crystal	space group	case	measured	functional	remark	result
Li7Ni	Fm-3m	-	-	r2SCAN meta-GGA	-	formation energy 0.1 eV/atom
BaAg2As2	I4/mmm	-	-	r2SCAN meta-GGA	-	density 7.09 g/cm³; energy above competing phases 17 meV/atom; cohesive energy 3.28 eV/atom; states at Fermi level 0.31 per eV per atom
CuCrTe2	R3m	-	-	r2SCAN meta-GGA	the magnetic order is undecided	net magnetic moment 0.8 μB/atom
NaSr2O	Cmme	-	-	r2SCAN meta-GGA	-	volume 38 Å³/atom
Mn3Pd2Pt	P4/mmm	-	-	GGA-PBE	-	density 10.84 g/cm³; energy above competing phases -4 meV/atom; cohesive energy 4.46 eV/atom; states at Fermi level 0.13 per eV per atom
Gd2ZnIn	Fm-3m	-	-	GGA-PBE	-	density 7.96 g/cm³; energy above competing phases 5 meV/atom; cohesive energy 3.13 eV/atom; states at Fermi level 0.62 per eV per atom
LiYTe2	P21/m	-	-	GGA-PBE	-	calculated band gap 1.1 eV
RbCrCl3	C2/c	-	-	r2SCAN+rVV10	-	formation energy -1.8 eV/atom
EuPtCd2	Cmcm	-	-	r2SCAN meta-GGA	-	volume 23 Å³/atom
Pb2ReTcO6	Fm-3m	-	-	r2SCAN meta-GGA	-	calculated band gap 0.4 eV
K3V(O2)4	I-42m	-	-	HSE06 hybrid DFT	-	calculated least direct gap 3.24 eV
HfS2Br2	C2/m	-	-	r2SCAN+rVV10	-	volume 26 Å³/atom
CsLu2F7	Cmmm	-	-	r2SCAN meta-GGA	-	formation energy -4.1 eV/atom
FeCr2Se4	C2/m	-	-	r2SCAN meta-GGA	the magnetic order is undecided	net magnetic moment 0.0 μB/atom
La5CAs3	P6_3/mcm	-	-	r2SCAN meta-GGA	-	volume 26 Å³/atom
LaAu2Sn	R-3m	without spin polarization	-	r2SCAN meta-GGA	-	volume 24 Å³/atom
BiMg2AlSe5	P3m1	-	-	r2SCAN meta-GGA	-	net magnetic moment 0.0 μB/atom
TiH3	Pnnm	-	-	r2SCAN meta-GGA	-	volume 6 Å³/atom
C5H5NBrCl	P21/m	-	-	r2SCAN+rVV10	-	density 2.06 g/cm³; energy above competing phases 237 meV/atom; cohesive energy 4.58 eV/atom
BAsO3	Pbcm	-	-	r2SCAN meta-GGA	-	formation energy -1.8 eV/atom
K2CoVO4(OH)	Cc	-	-	r2SCAN+U	-	net magnetic moment 0.0 μB/atom
RbV2HS2	P4/mmm	-	-	HSE06 hybrid DFT	-	net magnetic moment 0.0 μB/atom
Li11Sm3Os2	P4/mmm	-	-	r2SCAN meta-GGA	-	density 4.30 g/cm³; energy above competing phases 41 meV/atom; states at Fermi level 0.41 per eV per atom
Li2MnN2	Ibam	-	-	r2SCAN+rVV10	-	density 3.24 g/cm³; cohesive energy 3.93 eV/atom
NaBeSb	P6_3/mmc	-	-	r2SCAN meta-GGA	-	shear modulus 27 GPa; Young's modulus 65 GPa
LaBiO2I2	P4mm	-	-	HSE06+D3	-	formation energy -2.0 eV/atom
Ba2MnTiO6	Fm-3m	-	-	r2SCAN meta-GGA	-	net magnetic moment 0.0 μB/atom
Tl2CO3·H2O	P1	-	-	r2SCAN meta-GGA	-	net magnetic moment 0.0 μB/atom
Ti12O7	P312	-	-	r2SCAN meta-GGA	-	formation energy -2.1 eV/atom
alpha-ZnP2O6	C2/c	-	volume 11.31 Å³/atom (diffraction)	r2SCAN meta-GGA	-	volume 11 Å³/atom
MnVO4	C2/c	-	-	r2SCAN+U	-	net magnetic moment 0.0 μB/atom
chalcopyrite MgSiN2	I-42d	-	-	r2SCANh	-	volume 10 Å³/atom